Simulation summary

compound & space group & system & expt. & method & remark & result \\
\hline
CrTiC2 & R-3m & (11-20) surface, 7.3 Å thick film & - & DFT (PBE) & doubtful: it includes the strain energy of another functional's geometry & γ_surf 2.77 J/m² \\
YScNb2O8 & P2 & - & - & DFT (r2SCAN) & - & formation enthalpy -3.39 eV per atom \\
YAuS2 & P3m1 & - & - & DFT (PBE) & - & mean atomic volume 24.7 A^3/atom \\
SrBa2F6 & P-3m1 & - & - & DFT (PBE) & - & mean atomic volume 19.7 A^3/atom \\
Sn2Pb2Ga & P2/c & - & - & PET-OMat-S (machine-learned potential) & - & Hill shear modulus 8.80 GPa; Hill-averaged Young's modulus 24.69 GPa \\
Al2GaAs3 & P3m1 & (11-20) surface, 8.0 Å thick film & - & DFT (PBE) & - & theoretical E_gap 1.17 eV \\
ordered CdS0.6Te0.4 & I-4m2 & (100) surface, 6.6 Å thick film & - & DFT (PBE) & - & valence band maximum below the vacuum level 5.18 eV \\
CoCrS2Br2 & - & two-dimensional (2D) nanosheet & - & DFT (r2SCAN) & doubtful: it includes the strain energy of another functional's geometry & E_mix (reference: CrSBr and CoSBr sheets of the same type) 30.44 meV atom⁻¹ \\
gamma-CuTi & - & (100) surface, 9.4 Å thick film & - & DFT (PBEsol) & - & work function Φ 3.13 eV \\
Fe & - & (0001) film, about 10 Å thick, with Ni for the outermost Fe & - & DFT (r2SCAN) & - & net magnetization 1.91 μB/atom \\
SnPb2Se3 & Immm & - & - & DFT (PBEsol) & - & formation enthalpy -0.51 eV per atom \\
MoWS2Te2 & Cm & two-dimensional (2D) nanosheet, 1-layer-thick film & - & PET-OMAD-S+D3(BJ) (machine-learned potential) & - & formation enthalpy -0.36 eV per atom \\
RuTiPb2O6 & I4/m & F atom occupying an O lattice site (F_O) (site 1 of 2), 16.7% F substitution & - & DFT (PBEsol) & - & D(E) averaged from about 0.4 eV below to about 0.4 eV above EF 0.364 states/eV per atom; spin polarisation of the electronic states near the Fermi level -42.34 %; total magnetic moment per cell 0.947 Bohr magnetons; largest local spin magnetic moment μ_spin 0.708 Bohr magnetons \\
CoRuGeSi & P21 & (001) surface, 4.7 Å thick film & - & DFT (PBEsol) & - & average nearest-neighbor distance ⟨dNN⟩ 2.318 angstrom; geometric slab thickness excluding atomic radii 3.711 angstrom; min. internuclear distance 2.254 angstrom \\
NbTaPdS6 & Cm & neutral Nb interstitial (Nb_i), 27-atom cell, chemical potentials of the pure elements & - & PET-OMAD-S (machine-learned potential) & doubtful: it includes the strain energy of another functional's geometry & energy of formation -1.03 eV \\
AuGe2 & - & (311)-cut slab, approximately 8 Å thick, with Sn on the outermost Ge sites & - & DFT (PBEsol) & - & D(E) averaged from about 0.2 eV below to about 0.2 eV above EF 0.372 states/eV per atom \\
Ni7Co2Mn3 & P2/m & neutral vacant Ni site (Va_Ni) (site 4 of 5), calculated in a cell of 24 atoms & - & DFT (PBEsol) & - & D(E) averaged from about 0.4 eV below to about 0.4 eV above EF 1.372 states/eV per atom; spin polarisation of the electronic states near the Fermi level 15.57 %; total magnetic moment per cell 26.62 Bohr magnetons; largest local spin magnetic moment μ_spin 2.832 Bohr magnetons \\
3R-molybdenum disulfide & R3m & two-dimensional (2D) nanosheet, 3-layer stack & - & rVV10 & - & cleavage energy 0.50 J/m² \\
body-centered cubic barium & - & neutral Ba vacancy (Va_Ba), calculated in a cell of 32 atoms & - & DFT (PBEsol) & - & D(E) averaged from about 0.4 eV below to about 0.4 eV above EF 1.504 states/eV per atom \\
NbW2S3Se3 & - & sheet & - & optB88-vdW & - & work function Φ 5.79 eV \\
LaTaO4 & C2/m & (001) surface, 14.2 Å film & - & revPBE & - & valence band maximum below the vacuum level 6.01 eV \\
TiZrSr2O6 & I4/m & (100) surface, 8.5 Å thick film & - & vdW-DF-C09 & doubtful: it includes the strain energy of another functional's geometry & γ_surf 1.44 J/m² \\
Ti2WTaN4 & P3m1 & - & - & DFT (PBEsol) & - & D(E) averaged from about 0.4 eV below to about 0.4 eV above EF 0.401 states/eV per atom \\
nickel monoaluminide & - & (110)-cut slab, approximately 12 Å thick, with Fe on the outermost Al sites & - & DFT (PBEsol) & - & D(E) averaged from about 0.2 eV below to about 0.2 eV above EF 0.686 states/eV per atom; spin polarisation of the electronic states near the Fermi level -42.69 %; largest local spin magnetic moment μ_spin 2.994 Bohr magnetons \\
TaSe2 & P63/mmc & sheet, 1 layer & TaSe2 (P63/mmc): work function 5.5 eV (film, 4 layers, in-situ ultraviolet photoemission) & DFT (r2SCAN) & - & work function Φ 5.49 eV \\
W2VTiN2 & Imm2 & (100) surface, 6.3 Å thick film & - & r²SCAN+rVV10 & - & D(E) averaged from about 0.2 eV below to about 0.2 eV above EF 0.643 states/eV per atom \\
GaTeCl & Pnnm & sheet, 3 layers & - & HSE06@PBE & - & theoretical E_gap 2.90 eV \\
hcp Cu & P63/mmc & (0001) surface, 4.1 Å film & Cu (fcc, Fm-3m): mean surface energy 1.75 J/m² & DFT-LDA & doubtful: it includes the strain energy of another functional's geometry & γ_surf 2.02 J/m² \\
HgBa & Pm-3m & (110) surface, 14.4 Å thick film & - & DFT (PBEsol) & - & average nearest-neighbor distance ⟨dNN⟩ 3.454 angstrom; geometric slab thickness excluding atomic radii 11.66 angstrom; min. internuclear distance 3.414 angstrom \\
Ta2HfSi6 & C222 & neutral vacant Hf site (Va_Hf), calculated in a cell of 36 atoms & - & DFT (PBEsol) & - & D(E) averaged from about 0.4 eV below to about 0.4 eV above EF 0.280 states/eV per atom \\
Al2GaIn5As8 & Pm & - & - & DFT (PBEsol) & - & mean atomic volume 26.1 A^3/atom \\
TiSiC2 & P3m1 & (11-20) surface, 6.4 Å thick film & - & DFT (PBE) & - & E_vac − E_CBM 3.63 eV \\